DFT results

Compound & Space group & System & observed & Functional & Remark & Result \\
\hline
vacancy-ordered double perovskite caesium hexachloroplatinate & - & at 2 GPa & - & PET-OMat-S (machine-learned potential) & - & lattice thermal conductivity at room temperature, averaged over x, y and z 0.979 W/(m K); directionally averaged lattice thermal conductivity at room temperature without isotope scattering 0.988 W/(m K) \\
ZrGeO4 & I-4m2 & - & - & DFT (r2SCAN) & - & density 5.068 g/cm^3; average distance from each atom to its closest neighbor 1.927 Å; lattice parameter a 3.824 Å; cell length c 10.21 Å; mean Ge-site bond distance (CN = 6) 1.925 Å \\
Cd5HgSe4Te2 & P3m1 & uniaxial [11-20] strain of +4.5% & - & Stillinger-Weber (force field) & without LO-TO splitting & ω_max(Γ) 246 1/cm \\
MgMoN2 & P63/mmc & (0001) plane strained biaxially by +1% & - & hybrid DFT (HSE06) & - & theoretical E_g (direct) 2.379 eV \\
ZnVGe & P4/nmm & - & - & SevenNet-l3i5 (machine-learned potential) & without LO-TO splitting & ω_max(Γ) 281 1/cm \\
LiSmS2 & R-3m & shear strain of +3.38% between the [0001] and [11-20] directions & - & hybrid DFT (HSE06) & - & magnetization M 1.25 μB/atom \\
MgZn2S3 & P3m1 & (0001) plane strained biaxially by -0.5% & - & DFT-PBEsol & - & volume per atom 20.1 Å3/atom \\
In2NAs & P3m1 & +3% biaxial strain in the (10-10) plane & - & WC & doubtful & average Fermi velocity 3.576 10⁵ m/s \\
Sr2HgAs2 & Cmc21 & - & - & PET-MAD-S 1.6 (machine-learned potential) & - & ΔH_f -1.04 eV/atom \\
RuAl2 & Fddd & +0.5% biaxial strain in the (100) plane & unstrained RuAl2 (Fddd): band gap = 0.3 eV (polycrystal, 95% dense, Arrhenius fit of resistivity above 500 K) & hybrid DFT (HSE06) & - & theoretical VBM–CBM gap 0.55 eV \\
cubic tetranickel nitride & - & - & - & DFT (LDA) & - & magnetization M 0.23 μB/atom \\
HfZrTiS6 & Cm & uniaxial [010] strain of +1.2% & - & DFT (LDA) & - & theoretical VBM–CBM gap 0.37 eV \\
HgZnTe2 & P-4m2 & -1.5% biaxial strain in the (001) plane & - & DFT (r2SCAN) & - & E_strain 2.542 meV per atom; average in-plane normal stress (+ tensile, − compressive) -0.854 GPa \\
SrPb2Bi & P4/mmm & - & - & DFT-PBEsol & - & volume per atom 30.6 Å3/atom \\
Ga4AlN4P & R3m & - & - & DFT (r2SCAN) & - & ΔH_f -0.58 eV/atom \\
HSF & P212121 & - & - & PET-OMat-S+D3(BJ) (machine-learned potential) & without LO-TO splitting & ω_max(Γ) 2560 1/cm \\